tetraindium tritelluride (R-3m, rhombohedral)
functional: vdW-DF3-opt1
formation energy from the elements: -0.3 eV/atom
measured: In4Te3 (Pnnm): formation enthalpy -235.5 kJ/mol (powder, 298.15 K, bomb calorimetry of the reaction with Te to InTe)

PtZn2 (P-3m1, trigonal)
functional: HISS
volume per atom: 15 Å3/atom

AlAs2B2P (Imm2, orthorhombic), -1% axial strain in the [010] direction
functional: DFT (PBEsol)
volume per atom: 16 Å3/atom

Cd2HgMg3Te6 (P3m1, trigonal)
functional: hybrid DFT (HSE06)
formation energy from the elements: -0.8 eV/atom

AsLiSn (R-3m, rhombohedral)
functional: hybrid DFT (HSE06)
remark: doubtful: it includes the strain energy of another functional's geometry
formation energy from the elements: -0.4 eV/atom

NiAs-type AuSn, +1% axial strain in the [1-100] direction
functional: TM
calculated bandgap: 0.0 eV
measured: unstrained AuSn (B8_1, P63/mmc): band gap 0 eV (a metal, no gap)

GeLuTi (P4/nmm, tetragonal)
functional: DFT (r2SCAN)
phonon-limited in-plane resistivity ρab at 300 K: 33.77 μΩ·cm
c-axis electron-phonon resistivity at 300 K: 82.32 μΩ·cm
dimensionless electron–phonon coupling λel-ph: 0.249
electronic mean free path ℓ at 300 K: 5.379 nm

Al2Au2LaZn (P-3m1, trigonal)
functional: DFT (r2SCAN)
ρλ along the c-axis: 20.31 10⁻¹⁶ Ω m²

CuMn4Pd3 (P4/mmm, tetragonal)
functional: hybrid DFT (HSE06)
remark: not the ground state
formation energy from the elements: -0.5 eV/atom

LiMgO4V (Cmcm, orthorhombic), at a pressure of 5 GPa
functional: DFT (r2SCAN)
lowest q = 0 optical phonon frequency ν_opt (minus sign if imaginary): 113.3 cm^-1

La2IrPd (Amm2)
functional: DFT (PBEsol)
Voigt-Reuss-Hill Poisson ratio ν_VRH: 0.381
polycrystalline longitudinal sound velocity: 3.459 km s⁻¹
S-wave velocity of the polycrystalline material: 1.514 km s⁻¹
Debye temperature from elastic constants: 177.5 K

Ca2Cu (I4/mmm, tetragonal)
functional: DFT (r2SCAN)
ρ_calc: 2.796 g/cm³
average nearest-neighbor distance ⟨dNN⟩: 3.069 Å
a-axis lattice constant: 3.602 Å
c-axis lattice parameter: 13.15 Å
mean distance d_avg of the 8 nearest atoms from the Cu site: 3.069 Å